DFT results

Within PET-OMAD-S (machine-learned potential), GeSc₂Se₂Te₂ (I4̄m2) is found to have a cell volume per atom of 25 Å³/atom.
Within DFT (PBEsol), InCuAsCl (I2₁2₁2₁) (under biaxial strain of +2.4% in the (001) plane) is found to have a unit-cell edge length a of 5.983 Å, a lattice parameter b of 6.243 Å, a cell parameter along the c axis of 10.42 Å, a theoretical density of 4.926 g/cm³, a mean nearest-neighbour distance of 2.425 Å and a min. Cu–1NN distance of 2.332 Å.
Pb₄ZrGe₅ (I4̄) was studied in DFT-LDA (remark: doubtful: the gap is so narrow that the bands may be inverted), where its average electron effective mass equals 0.45 m0.
Within DFT (PBE), Hf2S3Te (P3m1) (remark: doubtful: it includes the strain energy of another functional's geometry) is found to have an E_f of -1.4 eV/atom.
Within rev-vdW-DF2, SnMoS4 (P-6m2) (+2.4% biaxial strain in the (0001) plane) (remark: doubtful) is found to have an energy difference ΔE with respect to the unstrained lattice of 14.99 meV/atom.
NiCoSb₆ (C2/m) was studied in DFT (PBEsol), where its cell volume per atom equals 24 Å³/atom.
CoIrMn₂Ge₂ (P6̄m2) (under biaxial strain of +2% in the (0001) plane) was studied in DFT (PBEsol), where its unit-cell edge length a equals 4.231 Å, its cell parameter along the c axis equals 5.119 Å, its theoretical density equals 10.59 g/cm³, its mean nearest-neighbour distance equals 2.458 Å, its min. Mn–1NN distance equals 2.487 Å and its longest Mn bond length in the first coordination shell equals 2.775 Å.
Within B3LYP, ScYN₂ (P3m1) (remark: doubtful: the step to a band edge, which was taken from another method's bands, may not hold here) is found to have a calculated Eg (direct) of 2.047 eV.
Within DFT-LDA, AgTi₂ (I4/mmm) (under 4.5 GPa pressure) is found to have a density of electronic states g(E) within roughly 0.2 eV on either side of the Fermi level of 0.703 states/eV per atom and an average Fermi velocity of 3.411 10⁵ m/s.
Within r2SCAN+D3(BJ), rock-salt lithium iodide (under 2 GPa pressure) is found to have a cell volume per atom of 25 Å³/atom. In experiments on LiI (Fm-3m) at ambient pressure, the volume is 27.00 Å³/atom (diffraction).
ordered GaP₀.₅As₀.₅ (P3m1) (in the unit cell of In₂PAs) was studied in GFN1-xTB (tight binding), where its incompressibility equals 28 GPa.
Within r2SCAN meta-GGA, Ti5NbN6 (P-3m1) (+2.25% uniaxial strain along [1-100]) is found to have a cell volume per atom of 10 Å³/atom.
Within DFT-LDA, NiCoFe₂ (P2/m) (-1% strain applied along the [010] axis) is found to have a magnetic moment per atom of 1.9 Bohr magnetons per atom.
Within PBE+U, Sr2Mn2Ni5F18 (P-1) is found to have a magnetic moment per atom of 0.1 Bohr magnetons per atom.
Within DFT (PBEsol), HfFe₂CaO₆ (R32) is found to have a largest on-site spin moment of 2.500 Bohr magnetons.
Within DFT (PBEsol), ordered Cd₀.₇₅Zn₀.₂₅Se (P3m1) ((0001) biaxial strain, ε∥ = -2.25%, ε⊥ = 0) is found to have a mean nearest-neighbour distance of 2.528 Å, a min. Zn–1NN distance of 2.418 Å and a longest Zn bond length in the first coordination shell of 2.480 Å.